According to DFT-PBE, diamond-cubic Ge (Fd-3m) has a density of states N(E) averaged over approximately EF ± 0.2 eV of 0.028 states/eV per atom, a polycrystalline shear modulus in the Voigt-Reuss-Hill approximation of 44.02 GPa, a polycrystalline Young's modulus (Hill) of 106.1 GPa, an elastic stiffness constant C11 of 104.1 GPa, an elastic stiffness constant C12 of 37.87 GPa and an elastic stiffness constant C44 of 53.28 GPa. In experiments on it, the shear modulus is 54.8 GPa, the Young's modulus is 132 GPa, the C11 is 129 GPa (diamond), the C12 is 49.23 GPa and the C44 is 67.1 GPa (single crystal, 298 K). According to r²SCAN+rVV10, NbWS3Te (P3m1) has a density of states N(E) averaged over approximately EF ± 0.2 eV of 0.837 states/eV per atom. At the DFT (LDA) level, Hg3Zn3Ga2 (Amm2) (remark: doubtful) shows a density of states N(E) averaged over approximately EF ± 0.2 eV of 0.368 states/eV per atom. According to optB88-vdW, Ti2ZrN3 (Immm) has a density of states N(E) averaged over approximately EF ± 0.2 eV of 0.428 states/eV per atom. At the DFT-PBE level, NiPt2CoSi4 (Pm) (uniaxial ε_[001] = -3%, ε⊥ = 0) shows a density of states N(E) averaged over approximately EF ± 0.2 eV of 0.264 states/eV per atom, an E(ε) − E(0) of 11.68 meV atom⁻¹ and a σ_uniaxial (tensile > 0) of -9.478 GPa. According to LDA (VWN), Rh3Nb (Pm-3m) has a density of states N(E) averaged over approximately EF ± 0.2 eV of 0.553 states/eV per atom and an average vF of 5.321 10⁵ m/s. At the PBE+D3(BJ) level, hcp Ag shows a density of states N(E) averaged over approximately EF ± 0.2 eV of 0.282 states/eV per atom and an average vF of 12.88 10⁵ m/s. According to DFT (LDA), BaAs2 (P6/mmm) has a density of states N(E) averaged over approximately EF ± 0.2 eV of 0.455 states/eV per atom and an average vF of 4.647 10⁵ m/s. According to DFT (LDA), Al2PdSi2 (P-3m1) has a density of states N(E) averaged over approximately EF ± 0.2 eV of 0.305 states/eV per atom. According to DFT-r2SCAN, Sn2CuAg (P3m1) has a density of states N(E) averaged over approximately EF ± 0.2 eV of 0.415 states/eV per atom. At the WC level, Al3Cu (P4/mmm) shows a density of states N(E) averaged over approximately EF ± 0.2 eV of 0.295 states/eV per atom and an average vF of 11.12 10⁵ m/s. According to DFT-PBEsol, a sheet of PtTiSe2Te2 (+4% uniaxial strain along the shortest lattice vector, other dimensions fixed) has a density of states N(E) averaged over approximately EF ± 0.2 eV of 0.245 states/eV per atom, an E(ε) − E(0) of 8.223 meV atom⁻¹ and a uniaxial stress (tension positive) of 1.969 N/m. According to RPBE, a sheet of FeBr2 (+3% biaxial strain in its plane) has a density of states N(E) averaged over approximately EF ± 0.2 eV of 1.212 states/eV per atom, a spin polarization around the Fermi energy of -100 %, a highest spin moment of any atom of 3.430 Bohr magnetons, an E(ε) − E(0) of 9.756 meV atom⁻¹ and an avg. in-plane σ2D (tension > 0) of 1.074 N/m. At the DFT-r2SCAN level, Ir2B3 (C2/m) shows a density of states N(E) averaged over approximately EF ± 0.2 eV of 0.294 states/eV per atom. According to rev-vdW-DF2, Ge2InSbTe5 (P3m1) ([1-100] axis strained uniaxially by +3%) (remark: doubtful) has a density of states N(E) averaged over approximately EF ± 0.2 eV of 0.244 states/eV per atom. At the DFT (LDA) level, SnNiCuAg (R3m) shows a density of states N(E) averaged over approximately EF ± 0.2 eV of 0.423 states/eV per atom. According to LDA (VWN), Ga4W (Immm) has a density of states N(E) averaged over approximately EF ± 0.2 eV of 0.332 states/eV per atom. At the r²SCAN+D3(BJ) level, Na (Im-3m) shows a density of states N(E) averaged over approximately EF ± 0.2 eV of 0.441 states/eV per atom, an average vF of 11.19 10⁵ m/s, an intraband plasma frequency ωp (isotropic average) of 6.135 eV and a ρ0λ averaged over transport directions of 14.19 10⁻¹⁶ Ω m². Experiment gives it a plasma energy of 5.91 eV (from optical plasma edge, core polarisation neglected). According to DFT-r2SCAN, TlInCo4 (P-6m2) has a density of states N(E) averaged over approximately EF ± 0.2 eV of 1.180 states/eV per atom, a spin polarization around the Fermi energy of -73.21 % and a highest spin moment of any atom of 1.939 Bohr magnetons. According to rSCAN, HgSnSeTe (Pmm2) has a density of states N(E) averaged over approximately EF ± 0.2 eV of 0.184 states/eV per atom and an average vF of 7.147 10⁵ m/s. At the rSCAN level, HfCuN2 (P3m1) (uniaxial ε_[0001] = -4.5%, ε⊥ = 0) shows a density of states N(E) averaged over approximately EF ± 0.2 eV of 0.793 states/eV per atom and an average vF of 2.739 10⁵ m/s. At the DFT-r2SCAN level, WRb2Cl6 (Fm-3m) shows a density of states N(E) averaged over approximately EF ± 0.2 eV of 1.246 states/eV per atom. At the MS2 level, fct PtCo shows a density of states N(E) averaged over approximately EF ± 0.2 eV of 0.717 states/eV per atom, an average vF of 5.015 10⁵ m/s, a spin polarization around the Fermi energy of -43.39 % and a highest spin moment of any atom of 1.991 Bohr magnetons. In experiments on it, the ordered moment is 1.7 μB (for Co, on a powder). At the DFT-r2SCAN level, MnCrSi2 (Pmn21) shows a density of states N(E) averaged over approximately EF ± 0.2 eV of 0.520 states/eV per atom, a spin polarization around the Fermi energy of -48.02 % and a highest spin moment of any atom of 1.940 Bohr magnetons.